DFT results

Calculations on an ultrathin sheet of rhombohedral bismuth triselenide (2 layers) with PBE+D3 yield a theoretical VBM–CBM gap of 0.5 eV. Measurements on Bi2Se3 (tetradymite-type layered, R-3m) find an optical gap of 0.58 eV (few layers, film, 4 layers, optical absorption).

With r2SCAN+rVV10, we obtain for a sheet of BiSbSe3 in R3m (1 layer) a theoretical smallest direct gap of 1.265 eV.